Tc3Pd (space group P63/mmc) / r2SCAN / modulus of elasticity in shear: 158 GPa / Young modulus: 398 GPa
CaSc2O4 (space group Fd-3m, no. 227) / PBE / theoretical smallest direct band-gap energy Eg,dir: 3.98 eV
Zr3Te4S (space group R-3m) / r2SCAN / formation energy from the elements: -1.23 eV atom⁻¹
RbBF4 (space group F-43m, no. 216) / r2SCAN / magnetization M: 0.00 μB per atom
CsLi4Cl5 (space group Pmmn) / PBE / atomic volume: 23.1 Å^3/atom
YCuTi2S6 (space group R-3, no. 148) / HSE06 / theoretical energy gap: 1.37 eV
MnP2O7 (space group Pa-3, no. 205) / r2SCAN+U / theoretical smallest direct band-gap energy Eg,dir: 2.19 eV
BaZr(BO3)2 (space group R-3) / r2SCAN+rVV10 / magnetization M: 0.00 μB per atom
BaRh3As2 (space group P6/mmm, no. 191) / r2SCAN / atomic volume: 18.5 Å^3/atom
VO(SO4) (space group Cc, no. 9) / r2SCAN+U / highest magnetic moment on any atom: 0.74 Bohr magnetons / magnetization: 0.00 T / ferromagnetic stabilization energy relative to the lowest competing magnetic order: -2.6 meV per magnetic atom
LuNiBC (space group P4/nmm, no. 129) / r2SCAN / formation energy from the elements: -0.64 eV atom⁻¹
AuTl2 (space group I4/mcm) / r2SCAN / formation energy from the elements: -0.04 eV atom⁻¹
MgSiF6 (space group Fm-3m, no. 225) / r2SCAN0 / magnetization M: 0.00 μB per atom
La2CuScO6 (space group P21/c, no. 14) / r2SCAN / atomic volume: 12.5 Å^3/atom
Ba2Rh3Pb (space group P63/mmc, no. 194) / r2SCAN / magnetization M: 0.00 μB per atom
Li3Ni2Ga3O8 (space group R-3m, no. 166) / r2SCAN / highest magnetic moment on any atom: 1.57 Bohr magnetons / magnetization: 0.00 T / ferromagnetic stabilization energy relative to the lowest competing magnetic order: -192 meV per magnetic atom
Heusler MgNi2In / PBEsol / magnetization M: 0.00 μB per atom
RbEuV2O7 (space group R3, no. 146) / r2SCAN / magnetization M: 0.55 μB per atom
AgInF4 (space group I41/a) / r2SCAN / magnetization M: 0.00 μB per atom
Cu2ZnB2S5 (space group C2221, no. 20) / r2SCAN / formation energy from the elements: -0.53 eV atom⁻¹
InTaS2 (space group P-6m2, no. 187) / r2SCAN+rVV10 / atomic volume: 20.5 Å^3/atom
BeSiN2 (space group P-3m1) / r2SCAN+rVV10 / compression modulus: 125 GPa
CsPdF3 (space group I4/mcm, no. 140), ISPIN = 1 / r2SCAN+rVV10 / atomic volume: 17.0 Å^3/atom
Np2Pt3Si4 (space group Cmcm) / PBEsol / magnetization M: 0.00 μB per atom
CuAuF5 (space group P-1, no. 2) / r2SCAN / highest magnetic moment on any atom: 0.75 Bohr magnetons / magnetization: 0.00 T
TlUS3 (space group R-3, no. 148) / HSE06 / theoretical energy gap: 1.35 eV
CsLiMgI4 (space group I-4, no. 82) / HSE06 / theoretical smallest direct band-gap energy Eg,dir: 5.11 eV
MnCuAs (space group Pnma, no. 62) / r2SCAN+rVV10 / atomic volume: 14.9 Å^3/atom
BaMn2SnSb (space group P4/nmm, no. 129) / r2SCAN / magnetization M: 0.00 μB per atom
PaGe3 (space group Pm-3m) / r2SCAN / D_calc: 9.68 g/cm3 / decomposition energy (negative if stable): -44 meV per atom / atomisation energy per atom: 4.91 eV atom⁻¹ / electronic density of states at the Fermi level N(EF): 0.64 per eV per atom
ErTmN2 (space group R-3m) / r2SCAN+rVV10 / formation energy from the elements: -2.17 eV atom⁻¹
SnBr2 (space group Pmn21, no. 31) / HSE06 / theoretical energy gap: 2.96 eV; vs observed: SnBr2 (Pnma): band gap 3.4 eV (powder, 300 K, diffuse reflectance)